DFT results

formula	symmetry	system	method	volume [Å³/atom]	experimental value
PrRbTe4	P4/nbm	-	r2SCAN meta-GGA	37.7	volume = 36.39 Å³/atom (diffraction)
AlTmSi	Cmcm	-	r2SCAN meta-GGA	18.8	-
ZrSrGe2O7	P21/c	-	r2SCAN meta-GGA	14.2	-
Bi2CrTi4	I4/mcm	nonmagnetic calculation	r2SCAN meta-GGA	20.1	-
Hf6Pd7Ga16	Fm-3m	-	r2SCAN meta-GGA	16.2	-
NiCaSb2	P4/nmm	-	r2SCAN meta-GGA	23.4	-
NiLiTe2O8	P-1	-	r2SCAN+U	10.7	-
Ni4CdO8	R-3m	-	r2SCAN meta-GGA	11.6	-
WAlSi	P3212	-	DFT-LDA	13.8	-
Nb8Sn7BeO28	C2	nonmagnetic calculation	r2SCANh	14.3	-
CdBi2O4	P2/c	-	r2SCAN meta-GGA	17.6	CdBi2O4 (I41/amd): volume = 17.49 Å³/atom (293 K, diffraction)
PbLi2O3	C2/c	-	r2SCAN meta-GGA	10.8	-
Ta5Ge3	P63/mcm	-	r2SCAN meta-GGA	16.6	-
SnGa2Te	I-42d	-	r2SCAN meta-GGA	30.0	-
FeZr5Sb3	P63/mcm	-	r2SCAN meta-GGA	20.9	-
Ga2NiGd	Cmcm	-	r2SCAN meta-GGA	17.5	-